First-principles data

Q: What does r²SCANh give for rhombohedral AlCdSbTe (R3m)?
A: The optical dielectric constant is 8.52, the lowest optical phonon frequency ω_opt(Γ) is 40 cm⁻¹ and the ω_max(Γ) with LO–TO splitting is 322 cm⁻¹.

Q: What does DFT (r2SCAN) give for orthorhombic GaPd2Ca (Pnma)?
A: The ρ is 7.24 g/cm^3, the formation energy ΔEcp relative to the most competing phases is 35 meV per atom, the cohesion energy is 4.06 eV/atom and the D(EF) is 0.44 per eV per atom.

Q: What does DFT (r2SCAN) give for tetragonal PbCa2SiN4 (I-42m)?
A: The B0 is 114 GPa.

Task: estimate the DFT (r2SCAN) result for the (110) surface of Y3AlC (Pm-3m).
Answer: E_surf 1.38 J/m2

Task: estimate the DFT (r2SCAN) result for monoclinic CuIrLa2 (P21/m).
Answer: E_form -0.54 eV/atom

Q: What does perturbation theory (r²SCAN) give for CsLaTe2 (R-3m)?
A: The high-frequency dielectric constant used as input to AMSET is 5.5.

Q: What does r²SCAN+U give for orthorhombic PtCuLa4Ba2O10 (Cmmm)?
A: The shear modulus G is 53 GPa and the modulus of elasticity is 140 GPa.

Q: What does r²SCAN+rVV10 give for monoclinic Y5S6 (C2/m)?
A: The B0 is 81 GPa.

Task: estimate the DFT (r2SCAN) result for the (0001) surface of Y5Ge3 (P63/mcm).
Answer: WF 2.34 eV

Q: What does DFT-PBEsol give for the (100) surface of Ba3Ta4O12 (Im-3m)?
A: The E_surf is 1.12 J/m2.

Q: What does phonons at Γ and the response to a field (r²SCAN+U) give for triclinic CuLu3O6 (P-1)?
A: The zero-frequency dielectric constant ε(0) given to AMSET is 16.5 and the effective polar phonon energy is 48 meV.

Task: estimate the r²SCAN, from the optical spectrum result for Ruddlesden–Popper bilayer strontium ruthenate (I4/mmm).
Answer: Drude plasma frequency 2.80 eV

Task: estimate the r²SCAN with independent particles and HSE06's gap, where absorption reaches 1 per μm result for powellite (calcium molybdate).
Answer: photon energy at which the absorption coefficient reaches 1 μm⁻¹ 5.33 eV

Q: What does r²SCAN+rVV10 give for rhombohedral CuNi2Ba2 (R-3m)?
A: The volume is 27.7 Å^3/atom.

Q: What does Boltzmann equation in the hybrid HSE06 give for stannite-type GaZn2CuSe4?
A: The off-diagonal share of the lattice thermal conductivity at 300 K in an HSE06 BTE calculation is 1.93 %, the anisotropy factor κ_lat(max)/κ_lat(min) at T = 300 K from the BTE with the HSE06 hybrid functional is 1.14, the κL along the lowest-κ direction at 300 K (HSE06, BTE) is 8.12 W/mK, the mean fractional phonon linewidth ⟨Γ/ω⟩ at T = 300 K from HSE06 is 1.4 % and the HSE06-BTE ⟨κl⟩ at 300 K is 8.50 W/mK.

Q: What does a photodiode's simulation (drift-diffusion, with HSE06's gap and AMSET on r²SCAN's bands) give for monoclinic Bi3SbS6 (P21/m) (wavelength: 355, thickness: 2000, diameter: 50, bias: 3, gap: HSE06, bands: semilocal)?
A: The bandwidth (BW) as a photodiode is 1.08 GHz, the quantum efficiency at a wavelength of 355 nm is 100 %, the bandwidth × quantum efficiency is 1.08 GHz and the saturation current density J_sat is 237.8 A/cm².

Task: estimate the DFT (r2SCAN) result for Zr2Ta2C3 (R-3m).
Answer: ρ(300 K) for 8 nm × 8 nm wire from r2SCAN 42.1 μΩ cm

Task: estimate the HSE06, of the electrons alone, at long wavelengths result for monoclinic Nb2TaO6 (P21/c).
Answer: RI 2.672 and linear birefringence 0.266

Q: What does hybrid DFT (HSE06) give for rhombohedral WTl6O12 (R-3)?
A: The calculated Eg (direct) is 1.47 eV, the ρ is 10.40 g/cm^3 and the formation energy ΔEcp relative to the most competing phases is 8 meV per atom.

Q: What does DFT (r2SCAN) give for Mg2ZrSn (P4/nmm)?
A: The photon-energy span of the hyperbolic band is 0.00 eV, the CIELAB chroma C*ab is 2, the CIE 1976 lightness (L*) is 86.4, the a* (redness/greenness) is 1, the b* is -1 and the minimum principal-axis plasma energy ħω_p,min is 2.35 eV.

Q: What does DFT (r2SCAN) give for the cubic Sn12Pt4Rb (3 0 1) surface (Im-3)?
A: The WF is 3.86 eV.

Task: estimate the DFT (r2SCAN) result for trirutile zinc tantalate.
Answer: volume 11.5 Å^3/atom
As measured, ZnTa2O6 (Pbcn) has a volume of 11.32 Å³/atom (diffraction).

Q: What does DFT (r2SCAN) give for HfTi2N (C2/m)?
A: The ρ is 8.07 g/cm^3, the formation energy ΔEcp relative to the most competing phases is 87 meV per atom, the cohesion energy is 6.16 eV/atom and the D(EF) is 0.62 per eV per atom.

Task: estimate the at 0 K, r²SCAN result for tetragonal Mg2TiO4 (magnesium orthotitanate) (P4122).
Answer: largest linear electro-optic coefficient at constant strain 0.34 pm/V, maximum ratio of clamped n³r to the dielectric constant in the field direction 0.19 pm/V and constant-strain EO figure of merit n³r in the most favorable direction 2.5 pm/V